Computed values

| Crystal | Symmetry | System | Method | Atomic volume [A^3/atom] | experiment |
|---|---|---|---|---|---|
| ordered Ba₀.₅Ca₀.₅AuZn | P3̄m1 | - | MS-B86bl | 25.1 | - |
| Mo2Al3 | Fdd2 | - | PET-OMAD-S (machine-learned potential) | 14.8 | - |
| hexagonal Mn3Ge | P63/mmc | +2.4% biaxial strain in the (0001) plane | DFT-r2SCAN | 14.7 | - |
| ordered Ga₀.₆₂₅Al₀.₃₇₅Sb₀.₅As₀.₅ | Amm2 | uniaxially strained by -1.5% along [100] | DFT-r2SCAN | 25.6 | - |
| ordered In₀.₂₅Al₀.₇₅Sb₀.₅As₀.₅ | Cm | - | DFT-r2SCAN | 27.4 | - |
| NbS | P-6m2 | - | DFT-PBEsol | 15.2 | volume = 15.55 Å³/atom (diffraction) |
| ordered RbBa₀.₅Sr₀.₅Sb | P4̄m2 | - | DFT-r2SCAN | 47.5 | - |
| AgCuPbSiTe₄ | I4̄ | - | OFR2 | 30.7 | - |
| GeO₂ | Ibam | - | PET-OMAD-S (machine-learned potential) | 14.9 | GeO2 (P42/mnm): volume = 9.21 Å³/atom (diffraction) |
| Ba₂CuIrGe₆ | Amm2 | - | DFT-r2SCAN | 21.4 | - |
| Ca₂Co₄B₄ON | Cmmm | uniaxially strained by +2.4% along [100] | CHGNet 0.3.0 (machine-learned potential) | 10.7 | - |
| alpha-CuGaO₂ | - | - | PET-OMAD-S (machine-learned potential) | 10.9 | volume = 11.32 Å³/atom (diffraction) |
| SrFe₂SiP | I4mm | - | r²SCAN+rVV10 | 16.2 | - |
| SrHfSb | I4/mmm | - | DFT-PBEsol | 28.2 | - |
| AlB2-type BaGa₂ | - | - | DFT-HSE06 | 29.2 | - |
| BaSrPBr | R3m | - | vdW-DF | 36.5 | - |
| Ir₃Ga | I4/mcm | - | DFT-r2SCAN | 14.3 | - |
| Zn₂InAl₂ | I4/mmm | - | DFT-r2SCAN | 18.3 | - |
| SnGe5 | P-4m2 | - | DFT-HSE06 | 24.8 | - |
| BaCaAsBr | R3̄m | - | DFT-PBEsol | 33.6 | - |
| 4H-ZnS | - | under an applied pressure of 7.5 GPa | Stillinger-Weber (force field) | 18.6 | ZnS (4-layer polytype, P63mc) at ambient pressure: volume = 19.81 Å³/atom (diffraction) |
| ordered Ga₀.₇₅Al₀.₂₅Sb₀.₂₅P₀.₇₅ | Pm | - | MACE-MPA-0 (machine-learned potential) | 23.0 | - |
| Hf₂TaTiN₂ | Amm2 | - | DFT-PBEsol | 13.8 | - |
| NaHS | P21/m | - | vdW-DF3-opt1 | 16.5 | - |
| In₇PAs₆ | R3m | under an applied pressure of 4 GPa | DFT-r2SCAN | 26.5 | - |
| Ag₂InScO₄ | P3̄m1 | - | DFT-PBEsol | 14.0 | - |
| Fe₂Pd₃Au | P4/mmm | - | HSEsol | 14.5 | - |
| TiHgSe₂ | R3m | - | DFT-PBEsol | 22.7 | - |
| Ti₄NbMo₃C₄ | R3m | - | BEEF-vdW | 13.0 | - |
| MgRuRhSi | F4̄3m | - | DFT-PBEsol | 13.0 | - |
| β-InCl | - | - | DFT-HSE06 | 31.2 | InCl (P213): volume = 29.56 Å³/atom (diffraction) |
| Pd₃AuInSn | P3m1 | - | N12 | 16.9 | - |